Calculated properties

compound & symmetry & system & functional & remark & formation energy per atom [eV/atom] & experiment \\
\hline
TiSi2 & Fddd, orthorhombic & - & r2SCAN+rVV10 on rescaled r2SCAN geometries & - & -0.55 & formation enthalpy = -170 kJ/mol, or -0.59 eV per atom (give or take 0.029, by high-temperature calorimetry) \\
triclinic WO3 & - & - & r2SCAN+rVV10//rev-vdW-DF2 & not checked against measurements; has imaginary modes & -2.33 & formation enthalpy = -843 kJ/mol (triclinic) \\
TiF2 & Fm-3m, cubic & - & rev-vdW-DF2 & not checked against measurements; open d shells are described poorly without a U & -2.84 & - \\
γ-ZrH & P42/mmc & - & optB88-vdW//rev-vdW-DF2 & not checked against measurements & -0.45 & - \\
rock salt ZrC & Fm-3m, cubic & - & r2SCAN+rVV10//rev-vdW-DF2 & not checked against measurements & -1.04 & formation enthalpy = -47 kcal/mol (single crystal, 298.15 K) \\
Ta2AlC & P6_3/mmc, hexagonal & - & RPBE on rescaled r2SCAN geometries & - & -0.56 & - \\
TiTaN2 & I41/amd & an ordered alloy & PBEsol on r2SCAN geometries & - & -1.53 & - \\
orthorhombic PtF6 & - & - & optB88-vdW//rev-vdW-DF2 & not checked against measurements; open d shells are described poorly without a U & -1.23 & - \\